At the r²SCAN level, copper manganese tungsten telluride (CuMnWTe4) (P-42c) shows an average volume per atom of 30.6 Å³/atom.

According to r²SCAN, the Mn-Pd-Ga compound MnPd2Ga4 (P42/mmc) has a theoretical density of 8.47 g cm⁻³, a formation energy with respect to competing phases of 82 meV per atom, an E_coh per atom of 3.63 eV per atom and an electronic density of states at the Fermi level N(EF) of 0.31 per eV per atom.

According to r²SCAN, barium strontium molybdenum oxide (BaSrMo2O6) (P4/mmm) has a maximum magnetic moment on an individual atom of 0.78 μ_B, a volume magnetization μ0M of 0.00 T, an abs(P(EF)) of 0.0 % and a ferromagnetic stabilization energy relative to the lowest competing magnetic order of -110 meV per magnetic atom.

At the r²SCAN level, Li3Ni2SbO6 (C2/m) shows a magnetic moment of 0.00 μB/atom.

According to r2SCAN+rVV10, kesterite CZTSe (I-4) has a formation enthalpy of -0.46 eV per atom. When Cu2ZnSnSe4 (I-4) is measured, the formation enthalpy is -392 kJ/mol, or -0.5079 eV/atom (calorimetry of direct synthesis from the elements).

According to HSE, MoSi2N4 (P-6m2) has a magnetic moment of 0.00 μB/atom.

According to r²SCAN, manganese ruthenium oxide (Mn2RuO6) (P42/mnm) has a formation enthalpy of -1.74 eV per atom.

According to GGA-PBE, nickel trialuminide (Cmcm) has an average volume per atom of 14.8 Å³/atom.

At the r2SCAN+rVV10 level, cesium copper lead germanide (Cs3CuPb2Ge2) (Pmmn) shows a magnetic moment of 0.00 μB/atom.

At the r²SCAN level, zinc manganese sulfide (Zn3MnS4) (Pmc21) shows a maximum magnetic moment on an individual atom of 4.12 μ_B, a volume magnetization μ0M of 0.00 T and a ferromagnetic stabilization energy relative to the lowest competing magnetic order of -113 meV per magnetic atom.

According to GGA-PBE, hexagonal rhenium diboride has a formation enthalpy of -0.43 eV per atom.

According to HSE, rubidium dysprosium sulfide (RbDyS2) (R-3m) (remark: 4f levels left out) has a calculated E_gap of 3.11 eV.

According to r2SCAN, from the elastic constants, the Ca-Ni-Ga compound Ca3Ni5Ga (P-1) has a longitudinal sound velocity vl (polycrystalline average) of 5.18 km/s, a polycrystalline shear wave velocity vs of 2.76 km/s and an elastic Debye temperature of 366 K.

At the r2SCAN+U level, Li7Fe2O9 (P1) shows a maximum magnetic moment on an individual atom of 2.63 μ_B and a ferromagnetic stabilization energy relative to the lowest competing magnetic order of -14 meV per magnetic atom.

According to HSE, Cd2Al2Te5 (C2) has a calculated E_gap of 2.28 eV.

At the HSEsol level, barium lutetium selenide (BaLu2Se4) (P2/m) shows an average volume per atom of 30.3 Å³/atom. In the lab, BaLu2Se4 (Pnma) shows a volume of 27.54 Å³/atom (293 K, diffraction).